First-principles data

[r²SCAN] titanium iron cobalt silicide TiFeCo4Si2 (#141): theoretical density = 7.25 g/cm³, energy relative to the most stable decomposition products = 24 meV atom⁻¹, energy of cohesion = 5.23 eV/atom, Fermi-level density of states = 0.28 per eV per atom
[r2SCAN+U] MnAlBO4 (#62): formation energy = -2.8 eV/atom
[r²SCAN] rubidium oxide RbO3 (#14): theoretical density = 3.13 g/cm³, energy relative to the most stable decomposition products = 42 meV atom⁻¹, energy of cohesion = 2.98 eV/atom
[r²SCAN] Ac7B2N9 (P3): calculated direct gap E_g^dir = 0.85 eV, calculated energy gap including spin-orbit interaction = 0.49 eV
[r²SCAN] potassium ruthenium tantalum oxide K2RuTaO6 (#225): theoretical density = 6.21 g/cm³, energy relative to the most stable decomposition products = 13 meV atom⁻¹, energy of cohesion = 5.46 eV/atom
[r2SCAN+rVV10] LuO(SH) (#12): calculated band-gap energy = 3.6 eV
[HSE06] RbAg2SbS4 (I-42m): calculated band-gap energy = 1.4 eV
[r²SCAN] potassium bismuth titanium oxide KBiTi2O6 (#51): calculated direct gap E_g^dir = 3.42 eV [experimental value: K0.5Bi0.5TiO3 (alloy, P4mm): optical gap = 3.01 eV (ceramic, direct, UV-visible)]
[r2SCAN, for the best-conducting or the mean polarisation] Sc3CoC4H (Immm), wavelength: 633, thickness: 10: energy ħω_pl of the lowest plasma resonance (highest-conductivity or mean polarisation) = 12.72 eV
[r2SCAN0] lithium strontium fluoride LiSrF3 (#167): net magnetic moment μ = 0.0 Bohr magnetons per atom
[r²SCAN] Si2ON2 (#36): V/N = 12 Å3/atom [experimental value: volume = 11.76 Å³/atom (diffraction)]
[r2SCANh] thallium lutetium oxide TlLuO2 (#194): net magnetic moment μ = 0.0 Bohr magnetons per atom